MnO₄Rh₂ [Fd-3m]
functional: DFT-PBEsol
highest spin magnetic moment among all atomic sites: 4.162 μ_B

Ge₆N₁₅SeSi₆ [R3]
functional: RPBE
remark: doubtful
highest spin magnetic moment among all atomic sites: 0.024 μ_B

Ruddlesden-Popper MnO₄Sr₂
functional: LDA+U
highest spin magnetic moment among all atomic sites: 2.919 μ_B
observed: ordered moment 2.42 μB (K2NiF4 type, for Mn, along c, neutron diffraction)

cobalt blue (CoAl₂O₄)
functional: DFT-PBE
highest spin magnetic moment among all atomic sites: 2.667 μ_B
observed: ordered moment 2.4 μB (spinel, powder, for Co, 1.6 K, zero-field 59Co NMR with measured hyperfine coupling)

GeO₈SiSn₂ [Cmmm], V_Sn⁰ center, 24-atom supercell
functional: TASK
highest spin magnetic moment among all atomic sites: 0.560 μ_B

Rb4MoSe4 [P-43m]
functional: HSE06@PBE
highest spin magnetic moment among all atomic sites: 1.404 μ_B

FeGaLuO₄ [Cm]
functional: DFT (r2SCAN)
highest spin magnetic moment among all atomic sites: 3.655 μ_B

NiAs-type chromium monotelluride(10-10), d_slab = 7.2 Å
functional: DFT-PBE
highest spin magnetic moment among all atomic sites: 3.456 μ_B

PbFCl-type BaBrF, V_Ba⁰ center, 24-atom supercell
functional: DFT-PBEsol
highest spin magnetic moment among all atomic sites: 0.071 μ_B

rutile-type vanadium(II) fluoride(001), d_slab = 8.2 Å
functional: hybrid DFT (HSE06)
highest spin magnetic moment among all atomic sites: 2.730 μ_B

HfTiVN3 [Imm2], (010) surface, 6.5 Å film
functional: DFT-PBE
remark: doubtful
highest spin magnetic moment among all atomic sites: 0.000 μ_B

antiperovskite Ca₃OPb [Pm-3m], Cd_Pb center, 1 out of 8
functional: DFT-PBEsol
highest spin magnetic moment among all atomic sites: 0.005 μ_B